{"compound": "Ge6 S5 Se1", "space_group": "P-3m1, #164", "method": "r2SCAN", "remark": "without LO-TO splitting", "maximum zone-center phonon frequency (no LO-TO splitting) [cm⁻¹]": 254}
{"compound": "VPt", "space_group": "P4/mmm", "system": "+3% biaxial strain in the (100) plane", "method": "PBEsol", "remark": "without LO-TO splitting", "maximum zone-center phonon frequency (no LO-TO splitting) [cm⁻¹]": 189}
{"compound": "wurtzite zinc monosulfide", "space_group": "P6_3mc, #186", "system": "+1.5% shear deformation between [0001] and [1-100]", "method": "r2SCAN", "remark": "without LO-TO splitting", "maximum zone-center phonon frequency (no LO-TO splitting) [cm⁻¹]": 339, "experiment": "unstrained ZnS (F-43m): highest zone-centre phonon 277.5 cm⁻¹ (16 K, Raman scattering)"}
{"compound": "Cu8Al", "space_group": "I4/mmm", "method": "GFN1-xTB (tight binding)", "remark": "without LO-TO splitting", "maximum zone-center phonon frequency (no LO-TO splitting) [cm⁻¹]": 163}
{"compound": "bromellite (beryllium monoxide)", "system": "biaxial ε∥ = -1%, (10-10) plane", "method": "PBEsol", "remark": "without LO-TO splitting", "maximum zone-center phonon frequency (no LO-TO splitting) [cm⁻¹]": 882, "experiment": "unstrained BeO (bromellite, P63mc): highest zone-centre phonon 1097 cm⁻¹ (Raman)"}
{"compound": "magnesium carbodiimide (MgCN2)", "space_group": "R-3m, #166", "system": "at 12 GPa", "method": "PBEsol", "remark": "without LO-TO splitting", "maximum zone-center phonon frequency (no LO-TO splitting) [cm⁻¹]": 2232}
{"compound": "gamma-SrRh2As2", "method": "PBEsol", "remark": "without LO-TO splitting", "maximum zone-center phonon frequency (no LO-TO splitting) [cm⁻¹]": 249}
{"compound": "Nb-W compound Nb2W5", "space_group": "R-3m, #166", "system": "biaxial ε∥ = +1%, (0001) plane", "method": "PBEsol", "remark": "without LO-TO splitting", "maximum zone-center phonon frequency (no LO-TO splitting) [cm⁻¹]": 244}